Simulation summary

With r²SCAN, we obtain for a sheet of MoS₂Se₂V (remark: doubtful) a workfunction of 4.9 eV. Calculations on tetragonal BaMnSb₂ (barium manganese antimonide) (#139) (+0.5% strain applied along the [110] axis) with SevenNet-l3i5 (machine-learned potential) yield an energy difference ΔE with respect to the unstrained lattice of 0.107 meV per atom and a uniaxial stress (+ tensile, − compressive) of 0.225 GPa. With PBEsol, we obtain for Sn7S2Se5 (C2/m) a density of 6.014 g/cc, a mean distance to the closest neighbouring atom of 2.912 angstrom, a unit-cell edge length a of 18.13 angstrom, a b of 4.164 angstrom, a c-axis lattice parameter of 10.18 angstrom and a lattice parameter β (conventional cell) of 112.0 deg. With PBEsol, we obtain for monoclinic CaZrCd₄Sb₄ (calcium zirconium cadmium antimonide) (#10) (biaxial ε∥ = -1.5%, (001) plane) a mean atomic volume of 26 Å³/atom. Calculations on Cs2AgInCl6 double perovskite (Fm-3m) (at 2 GPa) with PBE0@PBE yield a calculated lowest direct bandgap of 3.057 eV. Calculations on cubic Ge₃N₄ (#220) with PET-OMAD-S (machine-learned potential) yield a formation enthalpy of -0.2 eV atom⁻¹. In the lab, Ge3N4 (phase not stated) shows a formation enthalpy of -61.9 kJ/mol (298 K). Calculations on trigonal ordered GaSe₀.₇₅S₀.₂₅ (#156) (applied [11-20]–[0001] shear of +5.4%) with HSE06@PBE yield a calculated lowest direct bandgap of 1.611 eV. Calculations on Ge2SSe (P21/m) (+1.5% uniaxial strain along [010]) with LDA yield a mean atomic volume of 20 Å³/atom. With PBE, we obtain for rhombohedral LaYAl₂O₆ (lanthanum yttrium aluminum oxide) (#155) (biaxial ε∥ = +2.4%, (0001) plane) a unit-cell edge length a of 5.491 angstrom, a c-axis lattice parameter of 12.86 angstrom, a density of 5.603 g/cc, a mean distance to the closest neighbouring atom of 2.032 angstrom, a d_min(Y–first shell) of 2.321 angstrom and a maximum first-shell Y–neighbour separation r_max of 2.321 angstrom. Calculations on orthorhombic CoNi₂Si₆ (cobalt nickel silicide) (#71) (+3% strain applied along the [100] axis) with MACE-MPA-0 (machine-learned potential) yield a mean atomic volume of 13 Å³/atom. With PBEsol, we obtain for α-quartz O₂Si (biaxial ε∥ = +2%, (0001) plane) (remark: without LO-TO splitting) a highest optical phonon frequency at Γ of 1147 cm^-1. Experiment gives unstrained O2Si (P3221) a highest zone-centre phonon of 1157 cm⁻¹ (1.5 K, infrared reflectivity fit). With PBEsol, we obtain for trigonal CIn₂S (#156) ((0001) in-plane biaxial strain of +2%, no out-of-plane cell relaxation) an energy difference ΔE with respect to the unstrained lattice of 9.217 meV per atom and a ⟨σ∥⟩ (tension positive) of 3.554 GPa.